DFT results

GGA-PBE run on NiGa2Se4 [I-42m] finished: net spin moment = 0.27 μB per atom
GGA-PBEsol run on CdCoF4 [Cmmm], at the lattice parameters of MgCoF4 finished: average distance from each atom to its closest neighbor = 1.942 angstrom, average distance from the Cd site to its 6 nearest neighbors = 2.102 angstrom
MACE-MPA-0 (machine-learned potential) run on La7Ni3 [P63mc], under biaxial strain of +2% in the (10-10) plane finished: atomic volume = 29.2 Å³/atom; vs experimental value: unstrained La7Ni3 (P63mc): volume = 28.83 Å³/atom (diffraction)
GGA-PBEsol run on GaB2N2P [P3m1], under 5 GPa finished: hole conductivity effective mass (directional harmonic mean) = 0.372 m_0
GW (G0W0 from PBE) run on WMoS2Se2 [P-6m2], under biaxial strain of -0.5% in the (0001) plane finished: theoretical E_gap = 1.16 eV; vs experimental value: WMoS2Se2 (alloy, P63/mmc): optical gap = 1.74 eV (nanostructure, UV-Vis absorbance)
GGA-PBE run on ordered PbTe0.5S0.5 [R-3m], under biaxial strain of +3% in the (0001) plane finished: E_strained − E_unstrained = 11.13 meV per atom, average in-plane stress (tensile positive) = 1.890 GPa
SCAN run on TiZrC2 [R-3m] finished: density of states N(E) averaged over approximately E_F ± 0.2 eV = 0.136 states/eV per atom
GGA-PBEsol run on GeVS2Se2, sheet, on the lattice of TiVS2Se2 finished: vacuum work function = 5.14 eV
PET-MAD-S 1.6+D3(BJ) (machine-learned potential) run on ordered Zr0.25Ti0.75O2 [P-4m2], under biaxial strain of +1.2% in the (001) plane finished: atomic volume = 12.1 Å³/atom
GGA-PBE run on GaAlNP [Pmm2] finished: a = 3.510 angstrom, unit-cell parameter b = 3.573 angstrom, lattice parameter c = 4.948 angstrom, mass density = 3.792 g/cm^3, average distance from each atom to its closest neighbor = 2.084 angstrom, smallest first-neighbour distance of nitrogen = 1.975 angstrom
LDA run on SnWS5 [I4mm] finished: electronic DOS g(E_F) = 0.443 states/eV per atom
PET-OMat-S (machine-learned potential) run on Hf2TiN3 [Immm], +0.8% biaxial strain in the (001) plane finished: atomic volume = 11.2 Å³/atom